First-principles data

Cd2Cl3Br (space group Pmm2) was studied in r²SCAN+D3(BJ), where its me* equals 0.36 m_0.
BaFe2C2 (space group I4/mmm) ((001) biaxial strain, ε = +1.5%) was studied in HSE06, where its V/N equals 14.0 Å³ per atom.
Within r2SCAN, ZrHfN2 (space group Pmmn) (at the lattice parameters of ZrTiN2) is found to have a mean density of states in a window of roughly ±0.2 eV centred on EF of 0.275 states/eV per atom.
Ge7Si (space group Cm) was studied in vdW-DF3-opt1, where its formation energy equals 0.01 eV atom⁻¹.
Ag4TiTe4 (space group I-42m) was studied in HISS+SOC, where its C13 equals 28.93 GPa, its C33 equals 47.23 GPa, its C44 equals 12.01 GPa, its Poisson's ratio from the Hill-averaged bulk and shear moduli equals 0.341, its longitudinal sound velocity vl (polycrystalline) equals 2.933 km/s and its transverse wave speed cT in a polycrystalline solid equals 1.442 km/s.
Within rVV10, Hf2SnSSe5 (space group Cm) is found to have a softest optical mode frequency at q = 0 (negative if unstable) of 36.15 1/cm.
Al3P2Sb (space group I-4m2) (at the lattice parameters of Al3P2As) was studied in HSE06, where its computed smallest direct gap equals 1.782 eV.
LuIn2Al (space group P4/mmm) was studied in PBEsol (remark: without LO-TO splitting), where its highest-frequency Γ mode without LO–TO splitting equals 215 1/cm.
CaIr2O6 (space group P-31m) was studied in PBEsol, where its formation energy equals -1.31 eV atom⁻¹.
Within LDA (VWN), Zr2S3Te (space group P3m1) is found to have a mean density of states in a window of roughly ±0.2 eV centred on EF of 0.253 states/eV per atom.
CaSiN2 (space group I-42d) was studied in LDA, where its hole conductivity effective mass (directional harmonic mean) equals 1.248 m_0.
NiCoSe2 (space group R-3m) was studied in r2SCAN, where its D_calc equals 6.336 g cm⁻³, its average nearest-neighbour interatomic distance equals 2.277 Å, its unit-cell parameter a equals 3.441 Å, its c-axis length equals 21.13 Å and its mean bond length between the Se site and its 4 nearest neighbours equals 2.332 Å.
Within r²SCAN+D3(BJ)-ATM+SOC, Pt2CdZn (space group P4/mmm) is found to have a formation energy of -0.49 eV atom⁻¹.
Within LDA, CuInGe (space group F-43m) is found to have a V/N of 18.8 Å³ per atom.
Within PBEsol, K2AgAuTe2 (space group P-6m2) is found to have a softest optical mode frequency at q = 0 (negative if unstable) of 32.25 1/cm.
Within PBEsol, Ca2Pb3Bi2O2 (space group P-4m2) is found to have a softest optical mode frequency at q = 0 (negative if unstable) of 35.41 1/cm.
CrB-type yttrium monosilicide (uniaxially strained by +1.6% along [100], zero transverse strain) was studied in LDA, where its mean density of states in a window of roughly ±0.2 eV centred on EF equals 0.524 states/eV per atom, its average band velocity magnitude at EF equals 4.353 10⁵ m/s, its E_strain equals 2.879 meV atom⁻¹ and its stress along the uniaxial loading direction (positive for tension) equals 2.800 GPa.
Within optB88-vdW, YHfGe (space group P4/nmm) is found to have a V/N of 23.0 Å³ per atom.
Ta2TiN3 (space group Cm) was studied in r2SCAN, where its formation energy equals -1.41 eV atom⁻¹.
Hg3WN4 (space group I-42m) was studied in LDA (remark: doubtful: it includes the strain energy of another functional's geometry), where its formation energy equals 0.35 eV atom⁻¹.
NaLi2BrI2 (space group I4/mmm) (at a pressure of 4 GPa) was studied in r²SCAN+D3(BJ), where its V/N equals 23.0 Å³ per atom.
Within LDA, Mg2AlSi (space group Amm2) is found to have a mean density of states in a window of roughly ±0.2 eV centred on EF of 0.269 states/eV per atom and an average band velocity magnitude at EF of 7.809 10⁵ m/s.
Within r2SCAN, strontium peroxide (space group Cmcm) ((001) biaxial strain, ε = +2%) is found to have a V/N of 18.0 Å³ per atom. In experiments on unstrained SrO2 (I4/mmm), the volume is 13.76 Å³/atom (diffraction).
Within MACE-MPA-0 (machine-learned potential), Nb3Mn2Fe (space group P4/mmm) is found to have a softest optical mode frequency at q = 0 (negative if unstable) of 91.22 1/cm.
CrAu3 (space group Pm-3m) was studied in r2SCAN (remark: not the ground state), where its D_calc equals 15.56 g cm⁻³, its average nearest-neighbour interatomic distance equals 2.895 Å, its unit-cell parameter a equals 4.094 Å and its mean bond length between the Au site and its 12 nearest neighbours equals 2.895 Å.
Within HSE06, Zr2TiSiO8 (space group C222) (remark: doubtful) is found to have a hole conductivity effective mass (directional harmonic mean) of 2.842 m_0.
HfMo4Se10 (space group P-3m1) (at the lattice parameters of HfSn4Se10) was studied in r²SCAN+rVV10 (remark: without LO-TO splitting), where its highest-frequency Γ mode without LO–TO splitting equals 219 1/cm.
Sc2InBN4 (space group Pm) was studied in MS2, where its me* equals 0.19 m_0.
Within r2SCAN, Hg2Zn4S5Se (space group R3m) (+2% biaxial strain in the (0001) plane) is found to have an E_strain of 6.257 meV atom⁻¹ and an avg. in-plane stress (+ = tension) of 2.218 GPa.
cupric oxide (space group P4_2/mmc) (at the lattice parameters of AgO) was studied in rSCAN, where its mean density of states in a window of roughly ±0.2 eV centred on EF equals 0.614 states/eV per atom and its average band velocity magnitude at EF equals 2.776 10⁵ m/s.
Within PBEsol, GaAl2N2P (space group P3m1) (-0.75% strain applied along the [11-20] axis) is found to have a dimensionless electron–phonon coupling λel-ph of 0.286 and an electronic MFP λe (T = 300 K) of 15.05 nm.
3R beta-CuCNS was studied in HSE03, where its V/N equals 18.0 Å³ per atom. In experiments on CuCNS (Pbca), the volume is 16.53 Å³/atom (diffraction).